DFT results

As measured, TiCrP (P-62m) has a volume of 12.96 Å³/atom (diffraction). r²SCAN predicts that the titanium chromium phosphide TiCrP (space group Pnma) has a volume of 13 Å3/atom.
r²SCAN gives HfNbSi (space group P4/nmm) a volume of 18 Å3/atom.
Experimentally, ScNi2Ga (Fm-3m) has a volume of 13.67 Å³/atom (diffraction). r²SCAN gives ScNi2Ga (space group Fm-3m) a volume of 13 Å3/atom.
r²SCAN gives SrCa2Sn9 intermetallic (space group P4/mmm) a volume of 27 Å3/atom.
r²SCAN gives Y6MgZn2 intermetallic (space group Immm) a volume of 28 Å3/atom.
r2SCAN+rVV10 predicts that the cesium mercury zinc bromide Cs2HgZn2Br6 (space group P-1) has a volume of 37 Å3/atom.
r2SCAN+rVV10 gives Sr3PtBi2 intermetallic (space group Pnma) a volume of 33 Å3/atom.
r2SCAN+rVV10 gives the mercury indium zirconium bromide HgIn2ZrBr6 (space group R3) a volume of 37 Å3/atom.
r²SCAN predicts that Au4In3Sn2Sb (space group P3m1) has a volume of 24 Å3/atom.
r²SCAN predicts that Ca3NbAs3O (space group Pnma) has a volume of 24 Å3/atom.
r²SCAN gives the lithium silver gallium selenide LiAgGa2Se4 (space group I-4) a volume of 24 Å3/atom.
r2SCAN+U predicts that NiSbO2 (space group C2221) has a volume of 14 Å3/atom.